Computed values

According to Boltzmann equation in r²SCAN, marcasite-type osmium diphosphide (Pnnm) (temperature: 300) has a mean lattice thermal conductivity in r2SCAN at 300 K of 39.1 W/(m K), a lattice thermal conductivity in its worst direction at 300 K by the Boltzmann equation in r2SCAN of 37.70 W/(m K), a ratio of the best direction's lattice thermal conductivity to the worst's at 300 K by the Boltzmann equation in r2SCAN of 1.07, a mean width of the phonons, as a share of their frequency, at 300 K by the Boltzmann equation in r2SCAN of 0.5 % and a share of the lattice thermal conductivity that is tunnelling between modes at 300 K by the Boltzmann equation in r2SCAN of 0.0 %.

At the Boltzmann equation in r²SCAN level, Fr<sub>2</sub>PoO<sub>3</sub> (P2<sub>1</sub>/c) (temperature: 300) shows a mean lattice thermal conductivity in r2SCAN at 300 K of 0.57 W/(m K), a lattice thermal conductivity in its worst direction at 300 K by the Boltzmann equation in r2SCAN of 0.42 W/(m K), a ratio of the best direction's lattice thermal conductivity to the worst's at 300 K by the Boltzmann equation in r2SCAN of 1.53, a mean width of the phonons, as a share of their frequency, at 300 K by the Boltzmann equation in r2SCAN of 6.2 % and a share of the lattice thermal conductivity that is tunnelling between modes at 300 K by the Boltzmann equation in r2SCAN of 31 %.

Experimentally, BAs (F-43m) has a thermal conductivity of 2400 W/(m K) (295 K, nanosecond TDTR with no transducer). At the Boltzmann equation in r²SCAN level, wurtzite boron monoarsenide (temperature: 300) shows a mean lattice thermal conductivity in r2SCAN at 300 K of 1073.3 W/(m K), a lattice thermal conductivity in its worst direction at 300 K by the Boltzmann equation in r2SCAN of 884.94 W/(m K), a ratio of the best direction's lattice thermal conductivity to the worst's at 300 K by the Boltzmann equation in r2SCAN of 1.32, a mean width of the phonons, as a share of their frequency, at 300 K by the Boltzmann equation in r2SCAN of 0.0 % and a share of the lattice thermal conductivity that is tunnelling between modes at 300 K by the Boltzmann equation in r2SCAN of 0.0 %.

At the Boltzmann equation in r²SCAN level, caesium triborate (CsB<sub>3</sub>O<sub>5</sub>) (P2<sub>1</sub>2<sub>1</sub>2<sub>1</sub>) (temperature: 300) shows a mean lattice thermal conductivity in r2SCAN at 300 K of 1.32 W/(m K), a lattice thermal conductivity in its worst direction at 300 K by the Boltzmann equation in r2SCAN of 0.97 W/(m K), a ratio of the best direction's lattice thermal conductivity to the worst's at 300 K by the Boltzmann equation in r2SCAN of 1.85, a mean width of the phonons, as a share of their frequency, at 300 K by the Boltzmann equation in r2SCAN of 4.0 % and a share of the lattice thermal conductivity that is tunnelling between modes at 300 K by the Boltzmann equation in r2SCAN of 28 %.

According to Boltzmann equation in r²SCAN, monoclinic LaTaO4 (P21/c) (temperature: 300) has a mean lattice thermal conductivity in r2SCAN at 300 K of 2.84 W/(m K), a lattice thermal conductivity in its worst direction at 300 K by the Boltzmann equation in r2SCAN of 1.83 W/(m K), a ratio of the best direction's lattice thermal conductivity to the worst's at 300 K by the Boltzmann equation in r2SCAN of 2.22, a mean width of the phonons, as a share of their frequency, in r2SCAN at 300 K of 2.8 % and a share of the lattice thermal conductivity that is tunnelling between modes at 300 K by the Boltzmann equation in r2SCAN of 19 %.

At the Boltzmann equation in r²SCAN level, YBO<sub>2</sub>Se (Cmc2<sub>1</sub>) shows a mean lattice thermal conductivity in r2SCAN at 300 K of 3.66 W/(m K).

At the Boltzmann equation in r²SCAN level, rhombohedral lanthanum gallium oxide (temperature: 300) shows a mean lattice thermal conductivity in r2SCAN at 300 K of 3.36 W/(m K).

According to Boltzmann equation in r²SCAN, Cu<sub>2</sub>GaAlS<sub>4</sub> (I-4) (temperature: 300) has a mean lattice thermal conductivity in r2SCAN at 300 K of 8.3 W/(m K), a lattice thermal conductivity in its worst direction at 300 K by the Boltzmann equation in r2SCAN of 8.01 W/(m K), a ratio of the best direction's lattice thermal conductivity to the worst's at 300 K by the Boltzmann equation in r2SCAN of 1.05, a mean width of the phonons, as a share of their frequency, at 300 K by the Boltzmann equation in r2SCAN of 2.6 % and a share of the lattice thermal conductivity that is tunnelling between modes at 300 K by the Boltzmann equation in r2SCAN of 1 %.

According to Boltzmann equation in r²SCAN, Ra2YNbO6 (Fm-3m) (temperature: 300) has a mean lattice thermal conductivity in r2SCAN at 300 K of 4.88 W/(m K), a lattice thermal conductivity in its worst direction at 300 K by the Boltzmann equation in r2SCAN of 4.88 W/(m K), a ratio of the best direction's lattice thermal conductivity to the worst's at 300 K by the Boltzmann equation in r2SCAN of 1.00, a mean width of the phonons, as a share of their frequency, at 300 K by the Boltzmann equation in r2SCAN of 2.6 % and a share of the lattice thermal conductivity that is tunnelling between modes at 300 K by the Boltzmann equation in r2SCAN of 7 %.

At the Boltzmann equation in r²SCAN level, TiNiSi (F-43m) (temperature: 300) shows a mean lattice thermal conductivity in r2SCAN at 300 K of 38.1 W/(m K).

At the Boltzmann equation in r²SCAN level, Y<sub>2</sub>BiIn<sub>3</sub>O<sub>9</sub> (P6<sub>3</sub>cm) (temperature: 300) shows a mean lattice thermal conductivity in r2SCAN at 300 K of 6.6 W/(m K), a lattice thermal conductivity in its worst direction at 300 K by the Boltzmann equation in r2SCAN of 6.44 W/(m K), a ratio of the best direction's lattice thermal conductivity to the worst's at 300 K by the Boltzmann equation in r2SCAN of 1.04, a mean width of the phonons, as a share of their frequency, in r2SCAN at 300 K of 2.4 % and a share of the lattice thermal conductivity that is tunnelling between modes at 300 K by the Boltzmann equation in r2SCAN of 7 %.

At the Boltzmann equation in r²SCAN level, SrTh(PO<sub>4</sub>)<sub>2</sub> (P-1) (temperature: 300) shows a mean lattice thermal conductivity in r2SCAN at 300 K of 2.32 W/(m K), a lattice thermal conductivity in its worst direction at 300 K by the Boltzmann equation in r2SCAN of 2.08 W/(m K), a ratio of the best direction's lattice thermal conductivity to the worst's at 300 K by the Boltzmann equation in r2SCAN of 1.27, a mean width of the phonons, as a share of their frequency, in r2SCAN at 300 K of 2.3 % and a share of the lattice thermal conductivity that is tunnelling between modes at 300 K by the Boltzmann equation in r2SCAN of 16 %.

At the Boltzmann equation in r²SCAN level, α-copper(I) gallium oxide shows a mean lattice thermal conductivity in r2SCAN at 300 K of 29.6 W/(m K).

According to Boltzmann equation in r²SCAN, double perovskite Sr<sub>2</sub>ScSbO<sub>6</sub> (P2<sub>1</sub>/c) has a mean lattice thermal conductivity in r2SCAN at 300 K of 3.43 W/(m K).

In the lab, LiF (Fm-3m) shows a thermal conductivity of 14.09 W/(m K) (300 K). According to Boltzmann equation in r²SCAN, LiF (Fm-3m) (temperature: 300) has a mean lattice thermal conductivity in r2SCAN at 300 K of 14.85 W/(m K), a lattice thermal conductivity in its worst direction at 300 K by the Boltzmann equation in r2SCAN of 14.85 W/(m K), a ratio of the best direction's lattice thermal conductivity to the worst's at 300 K by the Boltzmann equation in r2SCAN of 1.00, a mean width of the phonons, as a share of their frequency, in r2SCAN at 300 K of 4.6 % and a share of the lattice thermal conductivity that is tunnelling between modes at 300 K by the Boltzmann equation in r2SCAN of 2 %.

According to Boltzmann equation in r²SCAN, Zn<sub>3</sub>WN<sub>4</sub> (P6<sub>3</sub>mc) (temperature: 300) has a mean lattice thermal conductivity in r2SCAN at 300 K of 38.3 W/(m K), a lattice thermal conductivity in its worst direction at 300 K by the Boltzmann equation in r2SCAN of 34.66 W/(m K), a ratio of the best direction's lattice thermal conductivity to the worst's at 300 K by the Boltzmann equation in r2SCAN of 1.31, a mean width of the phonons, as a share of their frequency, at 300 K by the Boltzmann equation in r2SCAN of 0.5 % and a share of the lattice thermal conductivity that is tunnelling between modes at 300 K by the Boltzmann equation in r2SCAN of 1 %.

According to Boltzmann equation in r²SCAN, BaBiO2Cl (Cmcm) (temperature: 300) has a mean lattice thermal conductivity in r2SCAN at 300 K of 3.66 W/(m K), a lattice thermal conductivity in its worst direction at 300 K by the Boltzmann equation in r2SCAN of 1.21 W/(m K), a ratio of the best direction's lattice thermal conductivity to the worst's at 300 K by the Boltzmann equation in r2SCAN of 5.27, a mean width of the phonons, as a share of their frequency, at 300 K by the Boltzmann equation in r2SCAN of 2.5 % and a share of the lattice thermal conductivity that is tunnelling between modes at 300 K by the Boltzmann equation in r2SCAN of 4 %.

At the Boltzmann equation in r²SCAN level, Rh2O3 (Pbcn) (temperature: 300) shows a mean lattice thermal conductivity in r2SCAN at 300 K of 48.0 W/(m K), a lattice thermal conductivity in its worst direction at 300 K by the Boltzmann equation in r2SCAN of 43.44 W/(m K), a ratio of the best direction's lattice thermal conductivity to the worst's at 300 K by the Boltzmann equation in r2SCAN of 1.18, a mean width of the phonons, as a share of their frequency, at 300 K by the Boltzmann equation in r2SCAN of 0.4 % and a share of the lattice thermal conductivity that is tunnelling between modes at 300 K by the Boltzmann equation in r2SCAN of 1 %.

At the Boltzmann equation in r²SCAN level, FrUTaO<sub>6</sub> (P4<sub>1</sub>) (temperature: 300) shows a mean lattice thermal conductivity in r2SCAN at 300 K of 1.39 W/(m K), a lattice thermal conductivity in its worst direction at 300 K by the Boltzmann equation in r2SCAN of 1.29 W/(m K), a ratio of the best direction's lattice thermal conductivity to the worst's at 300 K by the Boltzmann equation in r2SCAN of 1.24, a mean width of the phonons, as a share of their frequency, in r2SCAN at 300 K of 4.1 % and a share of the lattice thermal conductivity that is tunnelling between modes at 300 K by the Boltzmann equation in r2SCAN of 40 %.

In experiments on TaFeSb (F-43m), the thermal conductivity is 8.8 W/(m K) (polycrystal, 295 K, laser flash). According to Boltzmann equation in r²SCAN, half-Heusler TaFeSb (F-43m) (temperature: 300) has a mean lattice thermal conductivity in r2SCAN at 300 K of 30.7 W/(m K).

At the Boltzmann equation in r²SCAN level, monazite-type bismuth(III) phosphate (temperature: 300) shows a mean lattice thermal conductivity in r2SCAN at 300 K of 1.47 W/(m K), a lattice thermal conductivity in its worst direction at 300 K by the Boltzmann equation in r2SCAN of 1.26 W/(m K), a ratio of the best direction's lattice thermal conductivity to the worst's at 300 K by the Boltzmann equation in r2SCAN of 1.41, a mean width of the phonons, as a share of their frequency, in r2SCAN at 300 K of 4.2 % and a share of the lattice thermal conductivity that is tunnelling between modes at 300 K by the Boltzmann equation in r2SCAN of 28 %.

At the Boltzmann equation in r²SCAN level, arsenopyrite-type FeAsSe (temperature: 300) shows a mean lattice thermal conductivity in r2SCAN at 300 K of 24.9 W/(m K).

At the Boltzmann equation in r²SCAN level, Lu2CdS4 (Fd-3m) shows a mean lattice thermal conductivity in r2SCAN at 300 K of 7.35 W/(m K).

At the Boltzmann equation in r²SCAN level, Tl<sub>3</sub>TmU<sub>5</sub>O<sub>18</sub> (P-1) (temperature: 300) shows a mean lattice thermal conductivity in r2SCAN at 300 K of 3.05 W/(m K), a lattice thermal conductivity in its worst direction at 300 K by the Boltzmann equation in r2SCAN of 2.82 W/(m K), a ratio of the best direction's lattice thermal conductivity to the worst's at 300 K by the Boltzmann equation in r2SCAN of 1.23 and a mean width of the phonons, as a share of their frequency, in r2SCAN at 300 K of 3.4 %.